{"compound": "Ba2SrMg", "space_group": "P4/mmm, #123", "method": "GGA-PBEsol", "DOS near EF (about ±0.2 eV) [states/eV per atom]": 1.259, "average Fermi velocity [10⁵ m/s]": 2.429, "isotropic shear modulus μ (Hill approximation) [GPa]": 8.17, "E_Hill [GPa]": 20.24, "C11 [GPa]": 23.32, "C12 [GPa]": 6.01}
{"compound": "CaAuZn2Sn", "space_group": "I4mm", "method": "HSE", "DOS near EF (about ±0.2 eV) [states/eV per atom]": 0.358}
{"compound": "Sc4InSiC2", "space_group": "P-6m2", "system": "on the lattice of Sc4InGeC2", "method": "r²SCAN", "DOS near EF (about ±0.2 eV) [states/eV per atom]": 0.373}
{"compound": "Sr2Ir2GaSi", "space_group": "P4mm, #99", "system": "at the lattice parameters of Sr2Ir2GaGe", "method": "MS2", "DOS near EF (about ±0.2 eV) [states/eV per atom]": 0.481}
{"compound": "MgAuCuSn", "space_group": "F-43m, #216", "system": "at the lattice parameters of MgNiCuSn", "method": "HSE", "DOS near EF (about ±0.2 eV) [states/eV per atom]": 0.173, "average Fermi velocity [10⁵ m/s]": 11.02}
{"compound": "HfZr3B4", "space_group": "Cm", "method": "HSE", "DOS near EF (about ±0.2 eV) [states/eV per atom]": 0.396}
{"compound": "rock salt hafnium nitride", "space_group": "Fm-3m, #225", "method": "optB88-vdW", "DOS near EF (about ±0.2 eV) [states/eV per atom]": 0.308, "average Fermi velocity [10⁵ m/s]": 10.66}
{"compound": "Ti3In", "space_group": "Pm-3m, #221", "method": "HISS", "DOS near EF (about ±0.2 eV) [states/eV per atom]": 0.706}
{"compound": "FeCdSn2SbAs3", "space_group": "Cm, #8", "method": "HSE", "remark": "not the ground state", "DOS near EF (about ±0.2 eV) [states/eV per atom]": 0.025, "electron spin polarization in an energy window around EF [%]": 45.41, "maximum local spin moment [μB]": 3.451}
{"compound": "SnPbGe2", "space_group": "Pmc21", "system": "-1.6% biaxial strain in the (001) plane", "method": "r²SCAN", "DOS near EF (about ±0.2 eV) [states/eV per atom]": 0.073, "ΔE vs. the undeformed cell [meV per atom]": 5.706, "average in-plane stress (tensile positive) [GPa]": -1.921}
{"compound": "Mg2In", "space_group": "P-62m", "method": "HSE12", "remark": "doubtful", "DOS near EF (about ±0.2 eV) [states/eV per atom]": 0.263}
{"compound": "ZrTaZn", "space_group": "Imma", "system": "on the lattice of ZrTaAl", "method": "LDA", "DOS near EF (about ±0.2 eV) [states/eV per atom]": 1.026}
{"compound": "ScPt3Al2", "space_group": "P4/mmm, #123", "method": "r²SCAN", "DOS near EF (about ±0.2 eV) [states/eV per atom]": 0.390, "direction-averaged Drude plasma frequency [eV]": 6.421, "basal-plane Drude plasma energy ħω_p [eV]": 7.093, "ωp ∥ c [eV]": 4.805, "product of resistivity and electron mean free path, averaged over directions [10⁻¹⁶ Ω m²]": 10.06, "basal-plane ρλ [10⁻¹⁶ Ω m²]": 8.017}
{"compound": "Hf3S2SeTe3", "space_group": "R3", "system": "-2% biaxial strain in the (0001) plane", "method": "rVV10", "DOS near EF (about ±0.2 eV) [states/eV per atom]": 0.276, "ΔE vs. the undeformed cell [meV per atom]": 7.416, "average in-plane stress (tensile positive) [GPa]": -2.287}
{"compound": "Si2CGe", "space_group": "Pmm2, #25", "system": "under uniaxial strain of -2.25% in the [010] direction", "method": "vdW-DF", "DOS near EF (about ±0.2 eV) [states/eV per atom]": 0.053, "uniaxial normal stress (compression negative) [GPa]": -4.225}
{"compound": "CoNi3Cu2Sn2", "space_group": "Fmmm", "system": "at 1.5 GPa", "method": "HISS", "DOS near EF (about ±0.2 eV) [states/eV per atom]": 0.214}
{"compound": "Mg2La3Ag", "space_group": "P4/mmm, #123", "method": "MS0", "DOS near EF (about ±0.2 eV) [states/eV per atom]": 0.892}
{"compound": "B19 TiAu", "system": "-3% biaxial (100) strain at constant perpendicular cell length", "method": "LDA", "DOS near EF (about ±0.2 eV) [states/eV per atom]": 1.176, "average Fermi velocity [10⁵ m/s]": 2.717, "maximum local spin moment [μB]": 0.000, "measured": "unstrained TiAu (orthorhombic Pmma): ordered moment = 0.15 μB (for Ti, neutron diffraction)"}
{"compound": "Zr2Tl", "space_group": "I4/mmm, #139", "method": "HISS", "DOS near EF (about ±0.2 eV) [states/eV per atom]": 0.440, "average Fermi velocity [10⁵ m/s]": 5.209, "C11 [GPa]": 121.3, "C12 [GPa]": 134.6, "C13 [GPa]": 93.18, "C33 [GPa]": 132.2}
{"compound": "ScNi4In", "space_group": "Cmmm, #65", "method": "BEEF-vdW", "DOS near EF (about ±0.2 eV) [states/eV per atom]": 0.806}
{"compound": "Hf6TeSe3", "space_group": "Amm2", "method": "rVV10", "DOS near EF (about ±0.2 eV) [states/eV per atom]": 0.353, "isotropic shear modulus μ (Hill approximation) [GPa]": 37.98, "E_Hill [GPa]": 93.24, "isotropic Poisson ratio (VRH)": 0.227}
{"compound": "Hf2GaBi3", "space_group": "P-4m2", "system": "-4.5% biaxial strain in the (001) plane", "method": "AM05", "DOS near EF (about ±0.2 eV) [states/eV per atom]": 0.376, "ΔE vs. the undeformed cell [meV per atom]": 60.77, "average in-plane stress (tensile positive) [GPa]": -10.07}
{"compound": "PdCuBiO", "space_group": "P4/nmm, #129", "method": "r²SCAN+SOC", "DOS near EF (about ±0.2 eV) [states/eV per atom]": 0.630}
{"compound": "V3PtB4", "space_group": "Pmmm, #47", "method": "r²SCAN+SOC", "DOS near EF (about ±0.2 eV) [states/eV per atom]": 0.717}
{"compound": "HfAuCu4", "space_group": "F-43m", "system": "-1% biaxial strain in the (001) plane", "method": "HSE", "DOS near EF (about ±0.2 eV) [states/eV per atom]": 0.389, "ΔE vs. the undeformed cell [meV per atom]": 2.318, "average in-plane stress (tensile positive) [GPa]": -2.722}
{"compound": "LaCoP", "space_group": "I41md, #109", "system": "(001) biaxial strain, ε = +1.6%", "method": "PBEsol+SOC", "DOS near EF (about ±0.2 eV) [states/eV per atom]": 1.084}
{"compound": "rhodium", "space_group": "P63/mmc, #194", "system": "(0001) biaxial strain, ε = +1%", "method": "r²SCAN", "DOS near EF (about ±0.2 eV) [states/eV per atom]": 1.483, "average Fermi velocity [10⁵ m/s]": 4.152, "direction-averaged Drude plasma frequency [eV]": 8.082, "basal-plane Drude plasma energy ħω_p [eV]": 8.006, "ωp ∥ c [eV]": 8.234, "product of resistivity and electron mean free path, averaged over directions [10⁻¹⁶ Ω m²]": 4.045, "measured": "Rh (Fm-3m): product of resistivity and mean free path = 4.5 10⁻¹⁶ Ω m² (film, by Fuchs' model, Fuchs-Sondheimer fit of resistivity against thickness); unstrained Rh (Fm-3m): plasma energy = 5.19 eV (from infrared Drude fit, optical)"}
{"compound": "SrMgZnGa2", "space_group": "I-4m2, #119", "method": "PBEsol+D3(BJ)", "DOS near EF (about ±0.2 eV) [states/eV per atom]": 0.394}
{"compound": "SnCoGe", "space_group": "F-43m", "method": "HSE", "DOS near EF (about ±0.2 eV) [states/eV per atom]": 0.380}
{"compound": "ordered In0.5Al0.5Bi", "space_group": "R3m, #160", "method": "r²SCAN", "DOS near EF (about ±0.2 eV) [states/eV per atom]": 0.034}
{"compound": "YAg2Zn2", "space_group": "I4/mmm, #139", "system": "(110) biaxial strain, ε = -1.2%", "method": "HSEsol", "DOS near EF (about ±0.2 eV) [states/eV per atom]": 0.433, "ΔE vs. the undeformed cell [meV per atom]": 3.017, "average in-plane stress (tensile positive) [GPa]": -2.137}
{"compound": "AgInGa2", "space_group": "Pmm2, #25", "system": "at the lattice parameters of AgInSn2", "method": "GGA-PBEsol", "remark": "doubtful", "DOS near EF (about ±0.2 eV) [states/eV per atom]": 0.510, "average Fermi velocity [10⁵ m/s]": 7.799}